Compound; Space group; Case; Theory; Remark; Volume [Å³/atom]; experiment
Ce₂O₂Cl₅; Cmmm; (010) biaxial strain, ε = -2.25%; r²SCAN; -; 26; -
AcLaTl2Te3Se; C2/m; +0.5% biaxial strain in the (001) plane; r²SCAN; -; 38; -
LuIn2BiTe4; P2/m; -; GGA-PBEsol; -; 32; -
In₅Te₆; C2/m; -; MACE-MPA-0 (machine-learned potential); -; 32; -
Zn₂InSb₂; I4/mmm; (110) biaxial strain, ε = -1.2%; vdW-DF3-opt1; -; 24; -
Zr₆FeCd₅; Immm; 6 GPa; HSE; -; 20; -
SrCaSn₂O₆; P4/mmm; -; PBEsol+D3; -; 13; -
Sc₂Cu₂S₅; P4₂/m; -; HSEsol; -; 18; -
NbAg₂; P6/mmm; -; GGA-PBEsol; -; 17; -
AlFeO3; R3c; -; CHGNet 0.3.0 (machine-learned potential); not the ground state; 10; AlFeO3 (Pna21): volume 9.82 Å³/atom (30 K, diffraction)
MgRh4Al3; I4/mmm; -; GGA-PBEsol; -; 13; -
Hf₄Ru₅Zn; P4/mmm; 15 GPa; PET-MAD-S 1.6 (machine-learned potential); -; 15; -
yttrium sesquisulfide (Y₂S₃); Fddd; (001) biaxial strain, ε = +2%; CHGNet 0.3.0 (machine-learned potential); -; 27; unstrained Y2S3 (P21/m): volume 23.57 Å³/atom (293 K, diffraction)
Mn2Ta2CSi2; I4/mmm; -; PET-OMat-S (machine-learned potential); -; 13; -
Ti₃S₄Te₂; P-3m1; -; rev-vdW-DF2; -; 21; -
Pb₆CdS₇; I4/mmm; -; PET-OMat-S (machine-learned potential); -; 26; -
V₂NiAl₂B₂; Cmmm; (001) biaxial strain, ε = -1%; MACE-MPA-0 (machine-learned potential); -; 11; -
Y₄IrTe₃; Cmmm; ordered, space group Imma; r²SCAN; -; 29; -
LiAgHgSnS3Te; Cm; -; GGA-PBEsol; -; 25; -
Pb2ZnWO6; I4/m; at 3 GPa; SevenNet-0 (machine-learned potential); -; 13; -
zinc hexafluorotitanate (ZnTiF₆); Fm-3m; 8 GPa; GGA-PBEsol; -; 14; -
ScRh₂PtB; P4/mmm; -; r²SCAN; -; 14; -
MoCr5AlGa; Pmm2; -1.2% biaxial strain in the (001) plane; PET-MAD-S 1.6 (machine-learned potential); -; 12; -
Zr2PtS6; P-3m1; -; vdW-DF3-opt1; -; 21; -
pyrite-type GeN₂; Pa-3; uniaxially strained by -1% along [111]; PET-MAD-S 1.6 (machine-learned potential); -; 9; -
Ba₂Mg₄GaSn₃; P-4m2; -; GGA-PBEsol; -; 28; -
C₂₂H₁₀Cl₄N₂; P-1; -; PET-OMat-S+D3(BJ) (machine-learned potential); -; 12; volume 12.57 Å³/atom (174 K, diffraction)
Zr5In2Sn; I4/mmm; -; GGA-PBEsol; -; 21; -
Ga₃AlPAs₃; P3m1; (10-10) biaxial strain, ε = +2%; r²SCAN; -; 23; -
InBiSb₂O₈; I-4; -; CHGNet 0.3.0+D3(BJ) (machine-learned potential); -; 13; -
C₂H₆Hg₂O₆S₂; C2/c; 6 GPa; rVV10; -; 11; -
AgHg₂GaSe₃S; Cm; -; GGA-PBEsol; -; 26; -